Calculated properties

hexagonal Na$_{2}$Se in P$\bar{6}$2m by DFT-HSE06 → calculated band gap E$_{g}$ 2.42 eV
orthorhombic FeTlS$_{2}$ in Ima2 by DFT-HSE06 → calculated minimum direct energy gap 2.27 eV, density ρ 5.25 g/cm3; vs measured: FeTlS2 (raguinite): density 6.4 g/cm³
hexagonal CuYSi in P$\bar{6}$2m by DFT-PBE → average volume per atom 18.1 Å3/atom; vs measured: CuYSi (P63/mmc): volume 18.49 Å³/atom (diffraction)
rhombohedral AlLuO$_{3}$ in R3c by DFT-HSE06 → net spin moment 0.00 μB per atom
orthorhombic AlAuMg in Pnma by DFT-r2SCAN → enthalpy of formation -0.52 eV/atom
orthorhombic U$_{3}$O$_{8}$ in Ama2 by r2SCAN+U → enthalpy of formation -3.37 eV/atom; vs measured: U3O8 (orthorhombic, Amm2): formation enthalpy -3574.8 kJ/mol (298 K)
rhombohedral Sn$_{3}$Ce$_{2}$As$_{5}$ in R$\bar{3}$m by DFT-r2SCAN (remark: the magnetic order is undecided) → net spin moment 0.19 μB per atom
triclinic InTlP$_{2}$Se$_{6}$ in P$\bar{1}$ by DFT-HSE06 → calculated band gap E$_{g}$ 2.28 eV
FrCuNpTe3 in Cmcm by r2SCAN+rVV10 (remark: the magnetic order is undecided) → net spin moment 0.00 μB per atom
cubic PaCsSe$_{3}$ in Pm$\bar{3}$m by DFT-r2SCAN → density ρ 5.93 g/cm3, energy relative to competing phases -43 meV/atom, cohesive energy (E$_{coh}$) 4.59 eV/atom
BiCl3 in P21/m by DFT-HSE06 → calculated minimum direct energy gap 4.14 eV
LaNi3CuZn in P-6m2 by DFT-r2SCAN → shear modulus 55.3 GPa, Young's modulus 145 GPa